* TiMn2Sn (Ama2, no. 40), (100) slab, 4.4 Å thick film: GGA-PBEsol (remark: doubtful) work function 4.47 eV
* MoCo, (101) film, about 8 Å thick ({111} on the underlying cubic axes), with Ni for the outermost Co: LDA (VWN) density of states within about 0.2 eV of the Fermi level 0.905 states/eV per atom
* alpha-GeSe (Pnma, no. 62): HSE03 computed band gap 1.01 eV; vs measured: band gap = 1.13 eV (single crystal, room-temperature absorption)
* Pt2S2SeTe (Pm, no. 6), As(Te) center, 25% As doping: r²SCAN density of states within about 0.4 eV of the Fermi level 0.183 states/eV per atom
* ScAlCl6 (R-3, no. 148), Hg(Al) center, 1 in every 4 substituted: GGA-PBE net spin moment of the cell 1 μB, largest spin moment on one atom 0.081 μB
* corundum-type In2O3 (R-3c, no. 167), (0001) slab, 9.7 Å thick film: GGA-PBEsol electron affinity 5.17 eV; vs measured: In2O3 (Ia-3): electron affinity = 4.45 eV
* GaP (R-3m, no. 166), (0001) slab, 6.4 Å thick film: rSCAN ionization energy 5.09 eV; vs measured: GaP (F-43m): ionisation energy = 6.05 eV
* LiAg2Cd, (110)-oriented film, approx. thickness 9 Å, Zn instead of the outermost Cd: GGA-PBEsol work function 3.74 eV
* sinoite (Si2N2O), (110) slab, 18.8 Å thick film: LDA ionization energy 6.99 eV
* fluorite-type NiSi2, (111) slab, 15.6 Å thick film: GGA-PBE work function 4.58 eV; vs measured: NiSi2 (Fm-3m): work function = 5.03 eV
* antiperovskite Sc3InN, Pb(In) center, 25% Pb doping: LDA density of states within about 0.4 eV of the Fermi level 0.507 states/eV per atom
* Ga2Al2SbAs3 (R3m, no. 160): PET-MAD-S 1.6 (machine-learned potential) bulk modulus 61 GPa
* wurtzite AlN (P63mc), (11-20) surface, 9.3 Å film: HSE electron affinity 2.47 eV; vs measured: AlN (P63mc): electron affinity = 1.9 eV
* wakefieldite (YVO4): GGA-PBEsol volume 13.1 Å³/atom; vs measured: volume = 13.28 Å³/atom (diffraction)
* MnS (Fm-3m, no. 225): HSE largest spin moment on one atom 4.143 μB; vs measured: MnS (α, Fm-3m): ordered moment = 5 μB (for Mn, 4.2 K)
* Sb4Se3Te3 (P-1, no. 2), Pb(Sb) center (site 1 of 2), 1 in every 12 substituted: rVV10 computed gap between filled and empty levels 0.000 eV
* WP (P-6m2, no. 187), (11-20) slab, 11.2 Å thick film: revPBE density of states within about 0.2 eV of the Fermi level 0.537 states/eV per atom
* willemite-II Si3N4 (I-43d, no. 220): r²SCAN computed widest gap near the Fermi level 4.736 eV, computed gap between filled and empty levels 4.736 eV; vs measured: Si3N4 (amorphous): band gap = 5.0 eV (approximate value)
* Ru2Co3AgAl6 (P-3m1, no. 164): GGA-PBEsol density of states within about 0.4 eV of the Fermi level 0.494 states/eV per atom, spin polarisation near the Fermi level -3.64 %, largest spin moment on one atom 0.412 μB
* TaAs2 (C2/m, no. 12), (100) slab, 12.3 Å thick film: GGA-PBE work function 4.75 eV
* dhcp Al (P63/mmc, no. 194), Pb(Al) center (site 1 of 2), +2% (0001) epitaxial strain, dopant fraction 1/36: r2SCAN+D3(BJ) density of states within about 0.4 eV of the Fermi level 0.383 states/eV per atom
* TiRuAgAl (F-43m, no. 216), (110) slab, 6.6 Å thick film: GGA-PBE surface energy 1.50 J/m2
* InTl2GaSe4 (P2/m), (110) surface, 6.8 Å film: GGA-PBEsol electron affinity 4.25 eV
* LiBGeO4 (I-4, no. 82), (100) slab, 11.4 Å thick film: GGA-PBE surface energy 1.42 J/m2